Formula	Symmetry	Case	experimental value	Theory	Calculated energy band gap [eV]
cubic Mn1 Rh2 Ti1	Fm-3m, #225	-	-	optB86b-vdW	0.00
rhombohedral C2 Li1 Lu1 O6	R-3, #148	[0001] axis strained by +2.4%, remaining dimensions unchanged	-	WC	4.39
tetragonal As2 Ga4 N1 Sb1	I-42m, #121	at p = 0.5 GPa	-	DFT (r2SCAN)	0.64
SrHfN2	P4/nmm	on the lattice of BaHfN2	-	optB88-vdW	1.64
CaHfNbIr2	I-4m2	on the lattice of CaTiNbIr2	-	hybrid DFT (HSE06)	0.00
triclinic As1 In2 P1 Se6 Te2	P1, #1	-	-	hybrid DFT (HSE06)	1.33
defect chalcopyrite magnesium gallium selenide	-	-	band gap 2.96 eV (defect chalcopyrite-like, tetragonal, powder, 300 K, UV-Vis-NIR diffuse reflectance)	rev-vdW-DF2	1.87
orthorhombic C5 Mo2 W3	Amm2, #38	keeping the Ta2W3C5 lattice	-	HSEsol+SOC	0.00
rhombohedral B1 Cl2 K1 O3 Zn2	R32, #155	under biaxial strain of -0.75% in the (0001) plane	unstrained B1 Cl2 K1 O3 Zn2 (R32): optical gap 6.42 eV (UV absorption edge)	hybrid DFT (HSE06)	5.49
Sc2Ti2SiGe	Imma	-	-	hybrid DFT (HSE06)	0.00
rhombohedral Li1 N1 O1 Si1	R3m, #160	-	-	DFT-PBEsol	4.03
tetragonal Ni1 Pd1 Sn4	P4/mmm, #123	-	-	HISS+SOC	0.00